According to DFT (PBEsol), ZrSi2 (Fddd) (+1.5% biaxial strain in the (001) plane) has a DOS within ~0.2 eV of E_F of 0.341 states/eV per atom, an E_strained − E_unstrained of 6.903 meV atom⁻¹ and a half-trace of the in-plane stress tensor (compression negative) of 4.299 GPa.
At the GFN1-xTB (tight binding) level, hexagonal-diamond Ge (+2.4% shear strain between [11-20] and [0001]) shows an E_strained − E_unstrained of 1.177 meV atom⁻¹ and a σ_shear of 0.645 GPa.
At the HSE06@PBE level, R-Nb2O5 (C2/m) shows a calculated min. direct gap of 4.880 eV. In experiments on Nb2O5 (orthorhombic, Pbam), the band gap is 3.5 eV.
At the optB88-vdW level, Pb2ZrSnO6 (Pmm2) shows an electron band mass of 0.47 m_e.
At the PET-OMat-S (machine-learned potential) level, Cu3Ag3Sn2 (P4mm) (at 10 GPa) shows a mean atomic volume of 15.7 Å3/atom.
According to r2SCAN+rVV10, PbSiCTe (R3m) has an electron band mass of 0.28 m_e.
At the DFT (PBEsol) level, wurtzite SiGe (P63mc) (-1.5% uniaxial strain along [1-100]) shows a lowest ω_opt(Γ) (< 0 if imaginary) of 67.30 1/cm.
According to HSE06@PBE, a nanosheet of WMoS4 (+1% uniaxial strain in its plane, at right angles to a shortest lattice vector) has an E_vac − E_VBM of 6.00 eV.
At the PET-OMAD-S (machine-learned potential) level, CuAu-ordered InGaSb2 (P-4m2) shows an elastic stiffness constant C44 of 29.56 GPa, a Poisson's ratio (Hill) of 0.274, a hardness (Vickers, empirical estimate) of 3.401 GPa, a longitudinal acoustic velocity (polycrystalline average) of 3.583 km s⁻¹, a polycrystalline transverse sound velocity of 1.998 km s⁻¹ and a θ_D from elastic constants of 209.7 K.
According to DFT (r2SCAN), a sheet of Zr2VWSe8 (+3.6% biaxial strain in its plane) (remark: not the ground state; doubtful) has an electron work function of 5.49 eV.
At the PET-OMat-S (machine-learned potential) level, Ni2AgCu (Fm-3m) shows a mean atomic volume of 12.8 Å3/atom.
According to PET-MAD-S 1.6 (machine-learned potential), CsRbLiInCl6 (F-43m) (remark: without LO-TO splitting) has a maximum zone-center phonon frequency (no LO-TO splitting) of 290 1/cm.
According to PW91, CdZnO2 (Pmc21) has a calculated bandgap energy of 0.17 eV.
At the PBEsol+U level, SmMn2Si2 (I4/mmm) (-3% biaxial strain in the (001) plane, other dimensions held) shows a DOS within ~0.2 eV of E_F of 1.065 states/eV per atom, a spin polarisation of the electronic states near the Fermi level of 48.60 % and a max. atomic spin moment m_s of 5.445 μ_B.
At the DFT (PBE) level, TaCo3 (Pm-3m) (on the lattice of TaRu3) shows a mean NN distance of 2.756 Å and a ⟨d_NN⟩ (Co site, 12-fold coordination) of 2.756 Å.
According to DFT (PBEsol), VSiC2 (P3m1) has a DOS within ~0.2 eV of E_F of 0.417 states/eV per atom.
According to DFT (PBEsol), MoAl (Cmmm) (+3% uniaxial strain along [100]) (remark: doubtful) has a mean Fermi velocity ⟨v_F⟩ of 6.059 10⁵ m/s and an E_strained − E_unstrained of 7.780 meV atom⁻¹.
According to EAM (force field), FeCo7 (Cmm2) has a mean atomic volume of 11.2 Å3/atom.
At the DFT (PBE) level, O3-LiNiO2 (at 5 GPa) shows a net magnetic moment μ of 0.25 μB per atom.
According to HSEsol, ScIn3Al2N6 (Cm) has a calculated min. direct gap of 2.427 eV.
At the vdW-DF level, L10 CoPd shows a net magnetic moment μ of 1.08 μB per atom. Experiment gives CoPd (alloy, Fm-3m) a saturation moment per atom of 1.165 μB (magnetic induction).
According to r2SCAN+D3(BJ)-ATM, MgIn2HfO6 (P-3m1) (+2.25% uniaxial strain along [11-20]) has a direction-averaged optical dielectric constant of 4.346 and a direction-averaged n(0) of 2.085.
According to DFT (r2SCAN), NiPt (P-6m2) (on the lattice of NiAg) (remark: doubtful) has a mean Fermi velocity ⟨v_F⟩ of 2.845 10⁵ m/s.
At the DFT (r2SCAN) level, CdAs2 (I4122) (+3% biaxial strain in the (001) plane) (remark: without LO-TO splitting) shows a maximum zone-center phonon frequency (no LO-TO splitting) of 249 1/cm.
According to rev-vdW-DF2, Sb2IrCoO6 (P4mm) has a mean atomic volume of 12.0 Å3/atom.
At the DFT (r2SCAN) level, Nb4CN3 (Pm-3m) (on the lattice of Hf4CN3) shows a K_0 of 229 GPa.
According to PET-OMAD-S (machine-learned potential), β-cristobalite SiO2 (Fd-3m) has a mean atomic volume of 17.1 Å3/atom. Experimentally, SiO2 (Fd-3m) has a volume of 15.04 Å³/atom (diffraction).
At the DFT (PBE) level, AgCrS2 (R3m) (+1.5% uniaxial strain along [1-100]) shows a max. atomic spin moment m_s of 3.229 μ_B. In experiments on AgCrS2 (R3m), the ordered moment is 2.66 μB (for Cr, at 1.5 K, by neutron diffraction, on a powder).
According to DFT (r2SCAN), matlockite-type BaFCl (P4/nmm) (at 1.5 GPa) has a mean atomic volume of 22.6 Å3/atom. In experiments on BaFCl (P4/nmm) at ambient pressure, the volume is 23.56 Å³/atom (diffraction).
At the SCAN level, HfTiGe2 (P21/m) (remark: doubtful) shows a DOS within ~0.2 eV of E_F of 0.242 states/eV per atom.
At the DFT (PBE) level, HfN (P63mc) shows a DOS within ~0.2 eV of E_F of 0.733 states/eV per atom, a mean Fermi velocity ⟨v_F⟩ of 3.679 10⁵ m/s and a relative energy E_rel (reference: P63/mmc structure) of 417.9 meV atom⁻¹.
At the PET-OMat-S (machine-learned potential) level, ScGaAl2N4 (Cm) shows a mean atomic volume of 11.9 Å3/atom.